RuTaBa2O6 (P4/mmm) / GGA-PBEsol / ΔH_f -2.54 eV per atom
InSc2YN4 (R-3m) / optB88-vdW (remark: doubtful: it includes the strain energy of another functional's geometry) / ΔH_f -1.56 eV per atom
BeGa2O4 (P21/m), +3.6% biaxial strain in the (001) plane / PET-OMat-S+D3(BJ) (machine-learned potential) / atomic volume 11.8 Å^3/atom
ScAuSSe (Pmm2), cell parameters taken from AuInSSe / PBE+D3(BJ) / mean nearest-neighbour (NN) spacing 2.534 Å / avg. NN distance at the Sc site (8 neighbors) 2.783 Å
ZnLiN (P-43m) / r2SCAN0 (remark: doubtful: it includes the strain energy of another functional's geometry) / ΔE vs. F-43m order 76.52 meV/atom
Ga3BP4 (R3m) / r²SCAN / calculated minimum direct band gap 0.998 eV
Zn3MgO4 (Pm-3m) / GGA-PBE / ΔH_f -1.78 eV per atom
Ti2LaPbO6 (R32), cell parameters taken from PbLaFe2O6 / GGA-PBEsol / DOS within ~0.2 eV of E_F 0.252 states/eV per atom
Cd7MgSe3Te5 (Cm) / PET-OMAD-S (machine-learned potential) / lowest zone-center optical phonon frequency (negative if imaginary) 26.08 cm⁻¹
Ti2NbCN2 (P3m1) / SevenNet-l3i5 (machine-learned potential) / ΔH_f -1.31 eV per atom
V (Im-3m) / r²SCAN / DOS within ~0.2 eV of E_F 1.655 states/eV per atom / average Fermi velocity 4.145 10⁵ m/s / Voigt–Reuss–Hill shear modulus 29.82 GPa / Hill Young's modulus E_H 85.09 GPa / elastic constant C11 280.9 GPa / elastic constant C12 150.4 GPa; vs measured: shear modulus = 48.1 GPa (ultrasonic), Young's modulus = 128 GPa (293 K), C11 = 229 GPa (bcc), C12 = 119 GPa (single crystal, 300 K)
NbMoS2Se2 (P3m1) / r2SCAN+rVV10 (remark: doubtful: it includes the strain energy of another functional's geometry) / ΔH_f -0.97 eV per atom